When Th3ON2Te3 in I4/mmm is calculated with r²SCAN+rVV10, the V/N is 23 Å³/atom.
When InPO4·H2O in P-1, No. 2 is calculated with r²SCAN+rVV10, the calculated min. direct gap is 4.45 eV.
We ran r²SCAN+rVV10 on Tl2Mn3Se4 in C222 and found that its magnetic moment per atom is 0.6 μB/atom.
We ran PBE on orthorhombic NH6B and found that its V/N is 9 Å³/atom. Experimentally, it has a volume of 8.22 Å³/atom (200 K, diffraction).
When LuBr3 in R-3, No. 148 is calculated with an optimally tuned hybrid with spin-orbit coupling, the calculated E_gap is 6.8 eV.
We ran r²SCAN+U on Cu2CrO5 in C2/c, No. 15 and found that its V/N is 11 Å³/atom.
We ran r²SCAN on GdCdZn in P6_3/mmc, No. 194 and found that its V/N is 23 Å³/atom.
We ran r²SCAN on Zr3Ti2Rh3 in P63/mcm (remark: the magnetic order is undecided) and found that its magnetic moment per atom is 0.1 μB/atom.
We ran r²SCAN+rVV10 on RbAgSe in P-6m2, No. 187 and found that its E_form is -0.8 eV per atom.
We ran r²SCAN+rVV10 on ZnInGaO4 in R3m and found that its magnetic moment per atom is 0.0 μB/atom.
When Be3Sc2O3(BO3)2 in R3 is calculated with r²SCAN, the rigidity modulus is 72 GPa and the E is 189 GPa.
We ran r²SCAN on Na3PO4 in P-42_1c, No. 114 and found that its magnetic moment per atom is 0.0 μB/atom.
When K2CdSn in Cmcm is calculated with HSE06, the calculated min. direct gap is 0.61 eV.
When BaMnFe3O7 in Cc, No. 9 is calculated with HSE06, the maximum on-site magnetic moment is 3.95 Bohr magnetons, the Js is 0.00 T and the ferromagnetic stabilization energy relative to the lowest competing magnetic order is -233 meV per magnetic atom.
We ran PBE on cubic K2Sn2O3 and found that its E_form is -1.4 eV per atom.
We ran HSE06 on TlBF4 in I4_1/amd, No. 141 and found that its magnetic moment per atom is 0.0 μB/atom.
When ZrS2 in P42/nmc is calculated with optB86b-vdW, the magnetic moment per atom is 0.0 μB/atom.
We ran r²SCAN on RbSc(CO3)2 in R-3, No. 148 and found that its V/N is 14 Å³/atom.
We ran r²SCAN on Eu3SnN in Pm-3m, No. 221 and found that its maximum on-site magnetic moment is 6.54 Bohr magnetons, its Js is 1.84 T, its magnitude of the spin polarisation of the Fermi-level density of states is 96 % and its ferromagnetic stabilization energy relative to the lowest competing magnetic order is 10 meV per magnetic atom.
When Gd3GaO6 in Cmc2_1, No. 36 is calculated with HSE06, the magnetic moment per atom is 0.0 μB/atom.
We ran PBE on Y2Cu5Be12 in Cm, No. 8 and found that its magnetic moment per atom is 0.0 μB/atom.
We ran r²SCAN+U+rVV10 on Fe3Cl7 in P1, No. 1 and found that its maximum on-site magnetic moment is 4.01 Bohr magnetons, its Js is 0.00 T and its ferromagnetic stabilization energy relative to the lowest competing magnetic order is -2 meV per magnetic atom.
We ran HSE06 on NaMnF4 in C2/c, No. 15 and found that its E_form is -2.8 eV per atom.
When CsFeRuAs2 in P4/nmm, No. 129 (transition: Néel) is calculated with PBE linear response, mean field, the mean-field Néel temperature T_N from linear-response theory is 907 K.
We ran r²SCAN+U on SrMn(PO4)2 in C2/c and found that its ρ is 3.74 g cm⁻³ and its formation energy with respect to competing phases is -16 meV per atom.
When (H3PO)(PI3) in P1, No. 1 is calculated with HSE06, the calculated E_gap is 2.5 eV.
When Mg2ZnP2 in P3m1, No. 156 is calculated with DD-RSH-CAM with spin-orbit coupling, the calculated Eg^dir − Eg (DD-RSH-CAM) is 0.59 eV.
We ran r²SCAN on Li2Fe2OSe3 in C2, No. 5 and found that its magnetic moment per atom is 0.0 μB/atom.
We ran r²SCAN on GaVO4 in I-4, No. 82 and found that its ρ is 2.64 g cm⁻³, its formation energy with respect to competing phases is 40 meV per atom and its E_coh per atom is 5.41 eV per atom.
We ran r²SCAN+rVV10 on FeNi2Pt in P4_2/mmc, No. 131 and found that its E_form is -0.2 eV per atom.
When NaBaYF6 in P-6, No. 174 is calculated with r²SCAN, the ρ is 4.74 g cm⁻³, the formation energy with respect to competing phases is 53 meV per atom and the E_coh per atom is 5.41 eV per atom.
When Pd2CuIn in Pmmn, No. 59 is calculated with r²SCAN, the magnetic moment per atom is 0.0 μB/atom.